First-principles data

With rev-vdW-DF2, we obtain for GePb3C6 (R3m) a density of 8.659 g/cm³, a mean distance to the nearest neighbour of 1.914 Å, a lattice constant a of 3.049 Å, a lattice constant c of 54.74 Å and a mean distance from the Pb site to its first shell of neighbours of 2.502 Å. Calculations on intermetallic Be3Sn (P-6m2) with PBEsol yield a density of 4.297 g/cm³, a mean distance to the nearest neighbour of 2.392 Å, a lattice constant a of 2.942 Å, a lattice constant c of 7.515 Å and a mean distance from the Sn site to its 12 nearest neighbours of 2.902 Å. Calculations on layered hexagonal AlN (P63/mmc) with PBEsol yield a density of 3.473 g/cm³, a mean distance to the nearest neighbour of 1.907 Å, a lattice constant a of 3.303 Å, a lattice constant c of 4.150 Å and a shortest distance from Al to another atom of 1.907 Å. As measured, AlN (P63mc) has a density of 3.3 g/cm³ (ceramic, AlN > 97%). Calculations on intermetallic TiRh2Al (P4/mmm) with PBE yield a density of 8.145 g/cm³, a mean distance to the nearest neighbour of 2.649 Å, a lattice constant a of 4.329 Å, a lattice constant c of 3.053 Å and a mean distance from the Rh site to its 8 nearest neighbours of 2.649 Å. With PBEsol, we obtain for CaIn2Se4 (calcium indium selenide) (Aem2) a density of 4.980 g/cm³, a mean distance to the nearest neighbour of 2.632 Å, a lattice constant a of 10.24 Å, a lattice constant b of 8.561 Å, a lattice constant c of 8.909 Å and a mean distance from the Ca site to its 4 nearest neighbours of 2.938 Å. Calculations on HfSiC2 (P63mc) with PBE yield a density of 7.188 g/cm³, a mean distance to the nearest neighbour of 1.958 Å, a lattice constant a of 3.371 Å, a lattice constant c of 10.82 Å and a mean distance from the Hf site to its 4 nearest neighbours of 2.132 Å. With PBEsol, we obtain for Mn2ZrTiO6 (manganese zirconium titanium oxide) (R3) (remark: not the ground state) a density of 5.064 g/cm³, a mean distance to the nearest neighbour of 2.006 Å, a lattice constant a of 5.278 Å and a lattice constant c of 14.06 Å. Calculations on B2 ZrRu (Pm-3m) with PBE yield a density of 9.135 g/cm³, a mean distance to the nearest neighbour of 2.832 Å, a lattice constant a of 3.270 Å and a mean distance from the Zr site to its 8 nearest neighbours of 2.832 Å. Measurements on it find a = 3.25 Å (diffraction). With r²SCAN, we obtain for BaGe6N8 (Imm2) a density of 5.469 g/cm³, a mean distance to the nearest neighbour of 1.893 Å, a lattice constant a of 8.328 Å, a lattice constant b of 9.778 Å, a lattice constant c of 5.110 Å and a mean distance from the Ba site to its 2 nearest neighbours of 2.817 Å. With PBEsol, we obtain for YAlO3 (yttrium orthoaluminate) (R-3c) a density of 5.418 g/cm³, a mean distance to the nearest neighbour of 1.956 Å, a lattice constant a of 5.256 Å, a lattice constant c of 12.60 Å and a shortest distance from Al to another atom of 1.888 Å. Experiment gives YAlO3 (orthorhombic perovskite, Pnma) a density of 5.35 g/cm³. With PBEsol, we obtain for CuGaSn2O6 (copper gallium tin oxide) (Pmm2) a density of 6.515 g/cm³, a mean distance to the nearest neighbour of 2.024 Å, a lattice constant a of 3.120 Å, a lattice constant b of 7.728 Å, a lattice constant c of 4.933 Å and a mean distance from the Ga site to its 8 nearest neighbours of 2.274 Å. Calculations on Rb2P3 (rubidium phosphide) (Fmmm) with PBE yield a density of 2.645 g/cm³, a mean distance to the nearest neighbour of 2.722 Å, a lattice constant a of 9.091 Å, a lattice constant b of 9.792 Å, a lattice constant c of 14.88 Å and a mean distance from the P site to its 2 nearest neighbours of 2.176 Å. Measurements on it find a = 9.01, b = 9.641, c = 14.629 Å (diffraction, on the paper's own axes).